First-principles data

orthorhombic yttrium monoaluminate by r2SCAN, Reuss's bound at 300 K → Reuss bulk modulus at 300 K by r2SCAN 201.0 GPa; vs expt.: bulk modulus 192 GPa (isothermal equation of state from diffraction to 8.8 GPa)
B2 TiRu (Pm-3m) by r2SCAN, Reuss's bound at 300 K → Reuss bulk modulus at 300 K by r2SCAN 223.7 GPa